Crystal; Symmetry; Case; Theory; Result; experiment
Ni12Al11Si(110) surface; No. 123; spin-unpolarized; r2SCAN; surface energy per unit area 1.7 J/m²; -
FeGa2Ru3O12; No. 35; -; HSE06; net spin moment 0.0 μB/atom; -
In2GeO2; No. 10; -; r2SCAN; "mass per unit volume 5.75 g cm⁻³; signed distance to the hull of all other phases (positive above) 10 meV/atom; energy of cohesion 4.10 eV atom⁻¹"; -
Na2SnTe2S; Cmc21; -; r²SCAN+rVV10; net spin moment 0.0 μB/atom; -
BiTeS4; No. 2; -; r2SCAN; atomic volume 32 A^3/atom; -
SZO (SrZrO3); No. 194; -; r2SCAN; electronic part of the relative permittivity at the r²SCAN level 3.78; -
V(AsO4)F; No. 62; -; r²SCAN+U+rVV10; atomic volume 13 A^3/atom; -
cristobalite-like boron phosphate; -; gap: G0W0; G0W0@r²SCAN; theoretical Eg^dir (G0W0, no excitonic effects) 11.52 eV; -
Ba4Fe5Ga3O16; P1; -; HSE06; atomic volume 16 A^3/atom; -
NaOsSiO5; No. 15; -; r2SCAN; net spin moment 0.0 μB/atom; -
La4Co4Tl; No. 36; -; r2SCAN; E_form -0.2 eV atom⁻¹; -
Sr2PbHf6O16; No. 148; -; HSE06; E_form -3.2 eV atom⁻¹; -
MnZn2As2; No. 164; -; r2SCAN; energy gain of the FM state over the most stable alternative spin configuration -30 meV per magnetic atom; -
CuCoO2 delafossite; -; -; derived from VASP (r²SCAN) and from the RPA on formation and cohesion (on r²SCAN's orbitals); RPA correction to the DFT formation energy 0.06 eV atom⁻¹; -
Co2SbO6; No. 162; -; r2SCAN; E_form -1.3 eV atom⁻¹; -
LiBaBi; No. 194; -; r²SCAN+rVV10; "elastic shear modulus 24.2 GPa; elastic modulus 57.4 GPa"; -
Y3RuSb6; No. 59; -; r²SCAN+rVV10; E_form -0.8 eV atom⁻¹; -
monoclinic gallium(II) telluride; -; -; r2SCAN; net spin moment 0.0 μB/atom; -
Mn5Ir3; No. 65; -; r2SCAN; "magnetic anisotropy field μ₀H_K calculated self-consistently with r²SCAN 27.6 T; hardness parameter κ from self-consistent r2SCAN calculations 6.07; (BH)max upper limit (r2SCAN, self-consistent) 28 kJ/m³; r²SCAN-calculated μ_0M_s 0.37 T"; -
Sr2YMnO5; No. 129; -; r²SCAN+U; "max. atomic moment 3.13 Bohr magnetons; magnetic polarization J 0.00 T; energy gain of the FM state over the most stable alternative spin configuration -18 meV per magnetic atom"; -
C14 Laves phase UNi2; -; -; r2SCAN; E_form -0.2 eV atom⁻¹; formation enthalpy = -0.3927 eV/atom (295 K, solution calorimetry in liquid aluminium)
chalcopyrite zinc germanium arsenide; No. 122; -; r²SCAN+rVV10; E_form -0.2 eV atom⁻¹; formation enthalpy = -73.2 kJ/mol
Ba2MoN2; No. 176; -; r2SCAN; E_form -0.7 eV atom⁻¹; -
LiTiFeGa; No. 216; -; r2SCAN; atomic volume 14 A^3/atom; -